First-principles data

Q: What does PET-MAD-S 1.6 (machine-learned potential) give for Mg₂CdZnS₄ (space group Cm, no. 8)?
A: The Hill shear modulus is 21.29 GPa, the VRH Young's modulus is 57.36 GPa, the Poisson's ratio (Hill) is 0.347, the polycrystalline longitudinal elastic wave velocity v_l is 5.274 km s⁻¹, the S-wave velocity of the polycrystalline material is 2.553 km s⁻¹ and the Debye temperature from elastic constants is 302.4 K.

Q: What does PET-OMAD-S (machine-learned potential) give for an ultrathin sheet of gallium monosulfide (+6% uniaxial strain in its plane, at right angles to a shortest lattice vector) (remark: without LO-TO splitting)?
A: The top zone-centre optical mode is 342 cm-1.

Task: estimate the DFT-r2SCAN result for VNi₃Si₈ (space group Cmmm, no. 65).
Answer: atomic volume 13.5 A^3/atom

Q: What does PBE+U give for Sr₅Fe₂MoO₁₀ (space group I4/mmm, no. 139)?
A: The net magnetization is 0.67 μB/atom.

Task: estimate the rev-vdW-DF2 result for Hf₃TiCN₃ (space group P4mm, no. 99).
Answer: electronic density of states near the Fermi level (within about 0.2 eV) 0.313 states/eV per atom

Q: What does DFT (LDA) give for PtNi₃Si₄ (space group Pmc2₁, no. 26) (+2% uniaxial strain along [100])?
A: The electronic density of states near the Fermi level (within about 0.4 eV) is 0.268 states/eV per atom.

Task: estimate the CHGNet 0.3.0 (machine-learned potential) result for trimanganese tellurate (space group R3̄, no. 148) (remark: not the ground state).
Answer: atomic volume 12.6 A^3/atom
Measurements on it find a volume of 12.11 Å³/atom (293 K, diffraction).

Task: estimate the DFT-PBEsol result for MnFePtNi₅ (space group Immm, no. 71).
Answer: electronic density of states near the Fermi level (within about 0.4 eV) 0.851 states/eV per atom, spin polarization near the Fermi level -18.18 % and maximum spin magnetic moment on a single atom 3.285 Bohr magnetons

Q: What does HSE06@PBE give for dirubidium trisulfide (space group Cmc2₁, no. 36) (-0.5% biaxial strain in the (100) plane)?
A: The theoretical band gap E_g is 2.31 eV.

Task: estimate the DFT-PBE result for MgZnSn₂O₆ (space group R3, no. 146) (+2% biaxial strain in the (0001) plane, other dimensions held).
Answer: energy difference ΔE with respect to the unstrained lattice 10.54 meV per atom and avg. in-plane stress (+ = tension) 7.238 GPa

Task: estimate the DFT-PBE result for TaWC2 (space group P4/mmm).
Answer: electronic density of states near the Fermi level (within about 0.2 eV) 0.409 states/eV per atom, average band velocity magnitude at E_F 8.151 10⁵ m/s, Hill shear modulus 203.6 GPa, VRH Young's modulus 510.4 GPa, C11 605.2 GPa and C12 322.7 GPa

Task: estimate the DFT-PBE result for YMnBi₂ (space group I4/mmm, no. 139) (+1.5% biaxial strain in the (100) plane).
Answer: atomic volume 26.5 A^3/atom